Compound, Space group, Case, Theory, Remark, Result, measured
Cu2NiSn, Amm2, -, DFT (PBE), -, DOS near E_F (about ±0.2 eV) 0.443 states/eV per atom, -
MgTaNbO6, P-42_1m, (100) in-plane biaxial strain of -3%, SevenNet-l3i5+D3(BJ) (machine-learned potential), -, average volume per atom 11.3 Å^3/atom, -
zinc-blende GaSb, F-43m, -2.4% uniaxial strain along [001], DFT-LDA, -, lowest zone-centre optic mode frequency (negative when imaginary) 228.5 cm-1, -
SnGeBi2Te5, R3m, +2.4% biaxial strain in the (0001) plane, rev-vdW-DF2, -, strain perpendicular to the (0001) plane -2.247 %, -
CdHgBr4, -, "atomically thin sheet, uniaxial strain of +0.8% in the sheet plane, transverse to the shortest primitive vector", r2SCAN meta-GGA, -, ionization potential 7.47 eV, -
MoIrCuAl6, I4mm, -, PET-OMat-S (machine-learned potential), -, bulk modulus B_0 106 GPa, -
W3NbS7Se, P3m1, -, r2SCAN+D3(BJ), -, average volume per atom 18.6 Å^3/atom, -
Zn2CdGa2GeO8, Cm, -1% uniaxial strain parallel to [010], DFT (PBE), -, average volume per atom 11.7 Å^3/atom, -
diopside (calcium magnesium metasilicate), C2/c, "+2% biaxial strain parallel to (001), zero out-of-plane strain", r2SCAN meta-GGA, -, harmonic mean of the directional hole effective masses 2.059 m₀; elastic strain energy 6.464 meV/atom; mean in-plane stress σ_∥ (positive = tensile) 4.939 GPa, -
MgFeO2, R-3m, "+3% uniaxial strain along [1-100], other dimensions held", optB86b-vdW, -, DOS near E_F (about ±0.2 eV) 0.482 states/eV per atom; average v_F 1.881 10⁵ m/s; spin polarization ratio near the Fermi energy -100 %; max. atomic spin moment m_s 3.554 Bohr magnetons, -
SnPbSSe, R3m, -, r2SCAN meta-GGA, without LO-TO splitting, maximum zone-center phonon frequency (no LO-TO splitting) 186 cm-1, -
L12 Ni3Au, -, -, MACE-MPA-0 (machine-learned potential), -, lowest zone-centre optic mode frequency (negative when imaginary) 121.8 cm-1, -
Rb4Pd3Ni3S8, C2, (001) in-plane biaxial strain of +1%, r2SCAN meta-GGA, -, harmonic mean of the directional hole effective masses 2.622 m₀; elastic strain energy 0.569 meV/atom; mean in-plane stress σ_∥ (positive = tensile) 0.379 GPa, -
In4PAs3, Amm2, -, DFT (PBE), -, ΔH_f -0.24 eV atom⁻¹, -
SnSiC2, P-4m2, (100) in-plane biaxial strain of -0.5%, HSE06@PBE, -, calculated bandgap 1.88 eV, -
Nb4S5Se3, P3m1, +3% biaxial strain in the (0001) plane, PBE+D3(BJ), -, average volume per atom 20.6 Å^3/atom, -
PbCuO2, P4/mmm, -, DFT (PBE), -, average volume per atom 14.1 Å^3/atom, -
rock-salt lanthanum monoselenide, -, -, DFT-LDA, -, average volume per atom 26.9 Å^3/atom, volume = 27.65 Å³/atom (diffraction)
Sb4SeTe5, P1, (100) in-plane biaxial strain of +2%, r2SCAN+D3(BJ), -, a 4.203 angstrom; lattice constant b 7.482 angstrom; lattice constant c 10.73 angstrom; crystallographic density D_x 6.104 g/cm3; mean nearest-neighbour (NN) spacing 2.953 angstrom; min. Sb–1NN distance 2.769 angstrom, -
sodium peroxide, P4_2/mmc, -, MACE-MPA-0 (machine-learned potential), -, lowest zone-centre optic mode frequency (negative when imaginary) -557.4 cm-1, -
In3GaSe4, P3m1, +1.2% uniaxial strain parallel to [1-100], PET-OMat-S+D3(BJ) (machine-learned potential), -, average volume per atom 28.4 Å^3/atom, -
CuGaI4, I-4, +2.25% biaxial strain in the (001) plane, PET-OMAD-S (machine-learned potential), -, elastic strain energy 0.676 meV/atom; mean in-plane stress σ_∥ (positive = tensile) 0.128 GPa, -
MgTe, F-43m, -, PBE+D3(BJ), -, VRH shear modulus G 11.05 GPa; Young's modulus (Voigt–Reuss–Hill average) 30.05 GPa; second-order elastic constant C44 15.72 GPa; polycrystalline transverse sound velocity 1.716 km s⁻¹; Debye characteristic temperature from elastic data 178.2 K, -
AlCl3, R-3c, -, PBE+D3(BJ), -, calculated bandgap 3.18 eV, -
HfSTe, -, "sheet, -1.2% biaxial strain in its plane", PET-MAD-S 1.6 (machine-learned potential), without LO-TO splitting, maximum zone-center phonon frequency (no LO-TO splitting) 291 cm-1, -
NiSe, P42/mmc, -, r2SCAN+rVV10, -, calculated bandgap 0.00 eV, -
zinc silicon nitride, P3m1, (0001) in-plane biaxial strain of +0.75%, MACE-MPA-0 (machine-learned potential), -, lowest zone-centre optic mode frequency (negative when imaginary) 162.3 cm-1, -
cubic magnesium germanide, -, -, r2SCAN meta-GGA, -, average volume per atom 21.4 Å^3/atom, -
W4Se5Te3, P3m1, -, DFT-LDA, doubtful: the gap is so narrow that the bands may be crossed or inverted, calculated bandgap 0.12 eV, -
cubic HfO2, Fm-3m, -, PBE0, -, calculated minimum direct energy gap 6.155 eV, HfO2 (phase not stated): smallest direct gap = 5.9 eV
molybdenum mononitride, P6_3/mmc, (0001) in-plane biaxial strain of -2%, revPBE, -, Fermi-level density of states 0.371 states/eV per atom; elastic strain energy 18.72 meV/atom; mean in-plane stress σ_∥ (positive = tensile) -15.15 GPa, -
V2WNb2C5, R-3m, -, MACE-MPA-0 (machine-learned potential), -, average volume per atom 10.3 Å^3/atom, -